Simulation summary

1. yttrium scandium boride YScB4 (space group P6/mmm): PET-OMat-S (machine-learned potential) volume 11.0 Å³ per atom
2. cadmium phosphide CdP2 (space group P6_3/mmc): BEEF-vdW (remark: without LO-TO splitting) highest zone-center phonon 511 cm⁻¹; vs experiment: CdP2 (P43212): highest zone-centre phonon = 465.7 cm⁻¹ (single crystal, infrared reflectance)
3. magnesium gallium silicide Mg2GaSi (space group Amm2), -2.25% strain along [100], no Poisson relaxation: SevenNet-l3i5 (machine-learned potential) (remark: without LO-TO splitting) highest zone-center phonon 298 cm⁻¹
4. AsNaSe3 (space group C2/m): DFT-HSE06 mean distance from the As site to its 4 nearest neighbours 2.349 Å
5. ordered RbNa0.5Li0.5S (space group P-4m2): DFT-PBEsol bulk modulus 26 GPa
6. GeSi5 (space group I-4m2): DFT-HSE06 theoretical smallest direct gap 1.160 eV
7. yttrium cobalt phosphide YCoP2 (space group I-4m2): optB88-vdW volume 16.7 Å³ per atom
8. ordered W0.75Mo0.25STe (space group P3m1), -2% biaxial strain parallel to (0001): r2SCAN+D3(BJ) lowest optical phonon at the zone centre (negative if imaginary) 16.02 cm⁻¹
9. cobalt indium nitride Co3InN (space group Pm-3m): PBEsol+DMFT largest lasting moment of a d shell in the paramagnet 0.557 μB, largest instantaneous moment of a d shell 1.496 μB, mass enhancement of the quasiparticles 2.167
10. H2I2OSSn2 (space group Cm): DFT-r2SCAN electron effective mass 0.43 electron masses
11. ordered Zr0.25Ti0.75Si (space group Cm), uniaxial strain ∥ [100]: -1%: DFT-r2SCAN density of states within about 0.2 eV of the Fermi level 0.367 states/eV per atom, energy relative to the unstrained cell 0.852 meV/atom, uniaxial stress, positive in tension -1.709 GPa
12. titanium iridium germanide TiIrGe (space group P-6m2), uniaxial strain ∥ [0001]: +1.5%: DFT-r2SCAN (remark: without LO-TO splitting) highest zone-center phonon 261 cm⁻¹
13. lanthanum palladium oxide La2Pd2O5 (space group P4_2/m): r2SCAN+D3(BJ)-ATM formation energy -2.43 eV per atom
14. Y2H2O2SeS (space group Pm), on the lattice of In2H2O2SeS: DFT-HSE06 theoretical band gap 3.25 eV
15. ordered Hf0.5Ti0.5MoSi2 (space group Pm): DFT-PBEsol lowest optical phonon at the zone centre (negative if imaginary) 116.2 cm⁻¹
16. ZnO2 (space group Pa-3), +3% biaxial strain in the (001) plane: DFT-r2SCAN volume 10.0 Å³ per atom
17. strontium niobium oxide Sr2Nb2O7 (space group C2/m): DFT-HSE06 theoretical smallest direct gap 5.821 eV; vs experiment: Sr2Nb2O7 (layered perovskite, Cmc21): band gap = 4.0 eV
18. beryllium zinc selenide BeZn4Se5 (space group I-4m2): PBEsol0+SOC theoretical smallest direct gap 3.159 eV
19. V-Au compound V4Au (space group I4/m), lattice fixed to that of Ta4Au: PET-OMAD-S (machine-learned potential) lowest optical phonon at the zone centre (negative if imaginary) 70.55 cm⁻¹
20. InGeO3 (space group P-31m): DFT-r2SCAN lattice constant a 5.316 Å, lattice constant c 5.959 Å, density 5.362 g/cm³, mean distance to the nearest neighbour 1.862 Å, mean distance from Ge to its 3 nearest neighbours 1.786 Å
21. tin lead silicide Sn3Pb3Si2 (space group P3m1), +0.5% biaxial strain parallel to (0001): MS1 theoretical band gap 0.00 eV
22. N2SiZn (space group P3m1), uniaxial strain ∥ [11-20]: +1.5%: LDA+U theoretical band gap 1.00 eV
23. Cl5NbRb2Se (space group I4mm), 2 GPa: DFT-PBEsol lowest optical phonon at the zone centre (negative if imaginary) 34.82 cm⁻¹
24. tin sulfide Sn4S5 (space group I4/m), -1.2% biaxial strain parallel to (110): DFT-HSE06 theoretical band gap 0.00 eV
25. Sr4ZnAu (space group P4/mmm): DFT-HSE06 density of states within about 0.4 eV of the Fermi level 1.005 states/eV per atom
26. Ag4BC (space group P4/mmm): PET-OMAD-S (machine-learned potential) (remark: doubtful: the cell and its end members may not have kept one structure) energy of mixing from Ag2B and Ag2C in the Fm-3m structure -10.39 meV/atom
27. rubidium indium oxide RbInO2 (space group R3m): MACE-MPA-0 (machine-learned potential) lowest optical phonon at the zone centre (negative if imaginary) 65.94 cm⁻¹
28. C2NNbW2 (space group Amm2): WC density of states within about 0.2 eV of the Fermi level 0.139 states/eV per atom
29. Ag3Tl3Te4Se2 (space group C2/m): PET-MAD-S 1.6 (machine-learned potential) transverse speed of sound in a polycrystal 1.489 km/s, elastic Debye temperature 166.1 K
30. Ti-Pt-Pd-Ga compound Ti2PtPdGa2 (space group P-6m2), 12 GPa: HSEsol volume 13.8 Å³ per atom
31. Ba-Au-In compound BaAuIn5 (space group P4/mmm): DFT-PBEsol phonon-limited resistivity at 300 K 30.5 μΩ cm
32. ordered Zn0.5Cd0.5P2 (space group Pc): DFT-PBEsol (remark: doubtful) hole mass (harmonic mean over directions) 0.575 m_e